At the r2SCAN+rVV10 level, Ti3MoCo2Si3 (Amm2) (+1% biaxial strain in the (001) plane) shows a density of states within about 0.2 eV of the Fermi energy of 0.560 states/eV per atom.
At the DFT-PBEsol level, C5 Si2 Ti2 V1 (P3m1) shows a magnetization M of 0.01 Bohr magnetons per atom.
At the DFT (r2SCAN) level, La1 Mn1 N1 Si1 (P4/nmm) (remark: doubtful) shows an atomic volume of 15.9 Å3/atom.
According to hybrid DFT (HSE06), Ba1 Ca2 F1 In1 O4 (I4/mcm) (in the unit cell of BaCa2GaO4F) has a computed smallest direct gap of 5.067 eV.
According to DFT (r2SCAN), Fe11 Si1 (Cmmm) (P = 9 GPa) has an atomic volume of 11.0 Å3/atom.
According to hybrid DFT (HSE06), Rb2LiScH6 (Fm-3m) has a computed smallest direct gap of 4.439 eV.
At the vdW-DF-C09 level, Ca1 Ge1 In2 (Fm-3m) shows a density of states within about 0.2 eV of the Fermi energy of 0.325 states/eV per atom and an average vF of 9.552 10⁵ m/s.
According to r2SCAN0, chalcopyrite copper indium ditelluride (+2% biaxial strain parallel to (001)) has a computed smallest direct gap of 1.750 eV. When unstrained CuInTe2 (I-42d) is measured, the band gap is 0.95 eV.
According to DFT (r2SCAN), Be1 Pb1 Se4 Zn2 (P3m1) has a hole conductivity effective mass (directional harmonic mean) of 0.446 m_e.
According to vdW-DF3-opt1, Re2 S7 Ta2 Te1 (P3m1) has an atomic volume of 19.1 Å3/atom.
At the TPSS level, In1 Ni3 (Pm-3m) (under +5.4% shear between [110] and [001]) shows a magnetization M of 0.19 Bohr magnetons per atom.
According to DFT-PBEsol, SrCu2O2 (I41/amd) (-1.5% biaxial strain in the (100) plane) has a hole conductivity effective mass (directional harmonic mean) of 0.626 m_e and an E_strained − E_unstrained of 4.442 meV atom⁻¹.
According to DFT (r2SCAN), Ag1 Cd4 Cu1 (C2/m) has an atomic volume of 18.4 Å3/atom.
At the HSE06+D3 level, xenon (Fm-3m) (P = 2 GPa) shows an atomic volume of 49.0 Å3/atom.
At the DFT-PBEsol level, MgZnGa (P63/mmc) shows an atomic volume of 17.3 Å3/atom.
According to DFT-PBEsol, PtCu3Al6 (P3m1) has a density of states within about 0.2 eV of the Fermi energy of 0.287 states/eV per atom.